Computed values

DFT-PBE predicts that ReCoF6 [R-3] has a magnetic moment of 0.00 μB/atom.
r²SCAN+rVV10 gives LaNaSb2 [P-62m] a magnetic moment of 0.00 μB/atom.
hybrid DFT (HSE06) predicts that BNI [P2_1/c] has a calculated energy gap of 1.43 eV.
DFT-PBE predicts that Ti3Si4Sb2 [Cmcm] has a V/N of 16.8 Å³ per atom.
Experimentally, LuF3 (Pnma) has a formation enthalpy of -1701 kJ/mol (298 K). DFT (r2SCAN) gives LuF3 [Pnma] a formation energy per atom of -4.39 eV/atom.
DFT (r2SCAN) gives Co4LuP3 [P4/mmm] a V/N of 12.3 Å³ per atom.
r²SCAN+U, with Eu³⁺ and U = 5 eV gives EuSbO4 [P2/c] (U: 5, valence: 3) an uppermost filled 4f level position calculated with r2SCAN + Hubbard U of -3.5 eV and a bottom of the unoccupied 4f states (r2SCAN+U) of 2.3 eV.
hybrid DFT (HSE06) gives KNbO2 [P63/mmc] a magnetic moment of 0.00 μB/atom.
an optimally tuned hybrid with spin-orbit coupling predicts that SrCs2I2Cl2 [I4/mmm] has a calculated energy gap of 6.87 eV.
DFT-PBE gives Al3GdO6 [P6_3/m] a rigidity modulus of 85.3 GPa and a modulus of elasticity of 221 GPa.
Measurements on CuS2 (P21) find a volume of 15.50 Å³/atom (293 K, diffraction). DFT (r2SCAN) gives CuS2 [P42/mnm] a V/N of 20.4 Å³ per atom.
HSE06 with spin-orbit coupling gives chalcopyrite GaLiTe2 a HSE06 direct–fundamental gap difference including SOC of 0.18 eV and a spin–orbit lowering of the HSE06 gap Eg of 0.26 eV.
As measured, KSbP2S6 (P21) has a volume of 24.63 Å³/atom (293 K, diffraction). DFT (r2SCAN) gives KSbP2S6 [P2_1] a V/N of 25.7 Å³ per atom.
r²SCAN+rVV10 gives Rb2PdI2Br4 [I4/mmm] a magnetic moment of 0.00 μB/atom.
DFT (r2SCAN) predicts that Ca2CsBr5 [I4/mcm] has a V/N of 32.9 Å³ per atom.
r²SCAN+rVV10 predicts that TlSbF6 [R-3] has a mass density of 5.95 g/cm3, a ΔE vs. competing phases of -167 meV/atom and an E_coh per atom of 3.81 eV/atom.
In experiments on Mn2O3 (ζ, perovskite, P-1), the band gap is 0.45 eV (direct). r²SCAN+rVV10 gives Mn2O3 [Pbcn] a calculated lowest direct bandgap of 0.48 eV.
the Hubbard-I limit (on PBEsol, with multiplets scaled as the lanthanides' are) gives NpIr2Ge2 [P4/nmm] a valence state of the f-block ion (Hubbard-I limit) of 3 and a Hubbard-I charge-transfer energy ΔCT (filled bands → f shell) of 3.6 eV.
DFT (r2SCAN) predicts that PtK2H6 [Fm-3m] has a V/N of 14.8 Å³ per atom.
DFT (r2SCAN) predicts that ZnMg8La [C2/m] (without spin polarization) has a mass density of 2.86 g/cm3, an E_coh per atom of 1.92 eV/atom and a total density of states (TDOS) at EF of 0.471 per eV per atom.
G0W0 with the Bethe-Salpeter equation (from r²SCAN) predicts that ScNaCs2H6 [Fm-3m] has a calculated G0W0+BSE optical gap of 4.36 eV, a lowest direct excitonic transition energy from G₀W₀ and the Bethe–Salpeter equation of 4.36 eV and a calculated binding energy of the exciton associated with the optical gap of 1.44 eV.
r²SCAN+U gives V2Fe3O10 [P-1] a mass density of 3.93 g/cm3.
DFT (r2SCAN) gives ThLi2TeO6 [P2_1] a V/N of 12.8 Å³ per atom.
r²SCAN+U+rVV10 predicts that MnMgCl4 [R-3m] has a V/N of 22.5 Å³ per atom.
DFT (r2SCAN) gives Nb2NH [P3m1] a mass density of 7.71 g/cm3, a ΔE vs. competing phases of 130 meV/atom, an E_coh per atom of 5.70 eV/atom and a total density of states (TDOS) at EF of 0.48 per eV per atom.
DFT-PBE gives Y2Te3 [P-31m] a V/N of 38.2 Å³ per atom.
a study of an altermagnet's splitting in HSE06 (with r²SCAN's k-mesh correction) predicts that Fe2CuLiSe4 [Fmm2] has a HSE06 mean altermagnetic band splitting of 0.077 eV.
DFT-PBE gives Ga2V3B4 [P-3m1] a magnetic moment of 0.00 μB/atom.
HSEsol gives Sb2Se2S [Pnma] a formation energy per atom of -0.28 eV/atom.
DFT (r2SCAN) predicts that LuSeF [P6_3/mmc] has a calculated energy gap of 2.23 eV.
hybrid DFT (HSE06) gives AgRb2P [Cmcm] a calculated lowest direct bandgap of 1.81 eV, a mass density of 4.03 g/cm3 and a ΔE vs. competing phases of -33 meV/atom.
When ErCl3 (monoclinic, C2/m) is measured, the density is 3.77 g/cm³ (298 K, X-ray density). vdW-DF3-opt2 predicts that ErCl3 [R32] has a mass density of 4.04 g/cm3 and a ΔE vs. competing phases of 34 meV/atom.